Compound; Symmetry; Case; Functional; Remark; Result; experiment
SrRu2GeAs; I4mm; +3% biaxial strain in the (001) plane; r2SCAN; -; "electronic DOS in a window of about ±0.2 eV centered on the Fermi energy 0.456 states/eV per atom; strain energy per atom 24.17 meV/atom; mean biaxial stress (tension positive) 6.707 GPa"; -
SrO2; Cmcm; +0.75% uniaxial strain along [001]; HSE06; -; theoretical min. direct gap 4.795 eV; -
Cu2SnGeO6; Pmm2; -; HSE06+D3(BJ); not the ground state; largest atomic spin magnetic moment 0.775 μ_B; -
O6SrTa2; C2/m, no. 12; -; r2SCAN; -; avg. distance from Ta to its 6 NNs 2.018 Å; -
PbHgZn2S4; R3m; on the lattice of CdHgZn2S4; r2SCAN; -; theoretical Eg 1.28 eV; -
Au3Ca2Sr; P4/mmm, no. 123; -; r2SCAN; -; "phonon resistivity ρph perpendicular to c at T = 300 K 12.46 μΩ·cm; c-axis ρe-ph at 300 K 15.92 μΩ·cm; electron-phonon coupling strength λ 0.376; electronic mean free path ℓ at 300 K 8.518 nm"; -
F6SbSc; R-3, no. 148; -; r2SCAN; -; theoretical min. direct gap 4.674 eV; -
ScCuSi; P63/mmc; +0.8% biaxial strain in the (0001) plane; LDA; -; "electronic DOS in a window of about ±0.2 eV centered on the Fermi energy 0.485 states/eV per atom; strain energy per atom 1.602 meV/atom; mean biaxial stress (tension positive) 2.212 GPa"; -
CdGeIn4O8; R3m, no. 160; -; SevenNet-l3i5 (machine-learned potential); -; compression modulus 110 GPa; -
In2Ga3P4As; R3m; -; GFN1-xTB (tight binding); -; lowest ω_opt(Γ) (< 0 if imaginary) 27.52 cm⁻¹; -
Hg2PbTe4Zn; P3m1, no. 156; -; PET-OMat-S+D3(BJ) (machine-learned potential); without LO-TO splitting; highest optical phonon frequency at Γ 170 cm⁻¹; -
BaGeSrZn; R3m, no. 160; -; HSE06; doubtful: it includes the strain energy of another functional's geometry; ΔEf -0.43 eV/atom; -
AuGaSe2; P42/m; -; PET-OMAD-S (machine-learned potential); -; "elastic stiffness coefficient c11 15.88 GPa; elastic stiffness coefficient c12 1.69 GPa; elastic stiffness coefficient c13 4.98 GPa; elastic stiffness coefficient c33 46.89 GPa; elastic stiffness coefficient c44 -0.88 GPa"; -
AlCl4Li; I-4, no. 82; -; PBEsol; -; cell volume per atom 27.2 Å³ per atom; AlCl4Li (P21/c): volume = 24.63 Å³/atom (diffraction)
C3Ge2Si; Imm2; -; HSE06; -; "theoretical min. direct gap 2.583 eV; orientationally averaged effective hole mass (harmonic average) 0.311 mₑ"; -
BCl3; P63/m, no. 176; -; r²SCAN+D3(BJ)-ATM; -; cell volume per atom 25.8 Å³ per atom; volume = 26.21 Å³/atom (diffraction)
MgSnPBi; I212121; -; r2SCAN; -; cell volume per atom 30.3 Å³ per atom; -
I5In4Rb; I4/m, no. 87; (001) in-plane biaxial strain of +0.75%; r2SCAN; -; lowest ω_opt(Γ) (< 0 if imaginary) 11.97 cm⁻¹; -
Mg2NbPd3; P4/mmm, no. 123; (100) in-plane biaxial strain of +1%; HSE06; without LO-TO splitting; highest optical phonon frequency at Γ 284 cm⁻¹; -
Co2Ge2Ni; R3m, no. 160; -; PET-OMat-S (machine-learned potential); -; "Voigt–Reuss–Hill shear modulus 48.63 GPa; polycrystalline Young's modulus (Hill) 132.5 GPa; elastic stiffness coefficient c11 297.2 GPa; elastic stiffness coefficient c12 148.4 GPa; elastic stiffness coefficient c13 100.0 GPa; elastic stiffness coefficient c33 199.2 GPa"; -
PdW4; Fmmm, no. 69; -; HSE06; -; electronic DOS in a window of about ±0.2 eV centered on the Fermi energy 0.469 states/eV per atom; -
CrSe2; Pa-3, no. 205; -; LDA+SOC; -; magnetic moment 0.71 μ_B/atom; -
Ca4OTe3; Pm-3m, no. 221; -; SOGGA; doubtful; "mean clamped-ion dielectric constant 6.742; long-wavelength index of refraction (isotropic average) 2.597"; -
Cu2W3; I4/mmm, no. 139; -; PBEsol; -; "electronic DOS in a window of about ±0.2 eV centered on the Fermi energy 0.700 states/eV per atom; Voigt–Reuss–Hill shear modulus 87.42 GPa; polycrystalline Young's modulus (Hill) 235.0 GPa; elastic stiffness coefficient c11 328.0 GPa; elastic stiffness coefficient c12 227.1 GPa; elastic stiffness coefficient c13 196.5 GPa"; -
Ag2HgS2Se2Si; Fmm2, no. 42; -; HSE06; -; conduction-band effective mass 0.16 mₑ; -
FeInLa2O6; R-3, no. 148; -; SevenNet-l3i5 (machine-learned potential); not the ground state; cell volume per atom 13.5 Å³ per atom; -
AgCs2F6Ga; P-3m1, no. 164; cell parameters taken from AgTl2GaF6; PBEsol; without LO-TO splitting; highest optical phonon frequency at Γ 486 cm⁻¹; -
3R-In2S4Zn; -; (0001) in-plane biaxial strain of +1.5%; DD-RSH-CAM; -; theoretical Eg 1.49 eV; unstrained In2S4Zn (R3m): band gap = 2.86 eV (single crystal, optical absorption at room temperature)
Au3PdSc2; P4mm, no. 99; -; HSE06; -; ΔEf -0.92 eV/atom; -
F4O3SeY4; I4mm, no. 107; -; r2SCAN; -; "mean clamped-ion dielectric constant 4.327; long-wavelength index of refraction (isotropic average) 2.080; birefringence (ne − no) -0.154"; -
AlKSi; P63/mmc, no. 194; -; PBEsol; -; cell volume per atom 27.8 Å³ per atom; -
BiHf2KO6; P4mm, no. 99; -; HSE06; doubtful; orientationally averaged effective hole mass (harmonic average) 0.796 mₑ; -